How well do first-principles methods describe vacancy-ordered double perovskite Rb2PdI6?

Volume
- calculated, MACE-MPA-0 (machine-learned potential): 41.11 Å³/atom
- calculated, DFT (PBEsol): 37.4 Å³/atom
- calculated, DFT (PBE): 41.52 Å³/atom
- calculated, HSEsol: 38.46 Å³/atom
- calculated, r²SCAN+rVV10: 38.3 Å³/atom
- calculated, WC: 37.24 Å³/atom
- calculated, PET-OMat-S (machine-learned potential): 41.66 Å³/atom
- calculated, rev-vdW-DF2: 39.69 Å³/atom
- calculated, r2SCAN meta-GGA: 40.36 Å³/atom
- calculated, BLYP: 47.28 Å³/atom
- lab: 38.87 Å³/atom (diffraction)

Lattice constant a
- calculated, r2SCAN meta-GGA: 11.33 Å
- calculated, DFT (PBEsol): 11.04 Å
- lab: 11.185 Å (experimental value quoted from Schüpp et al.)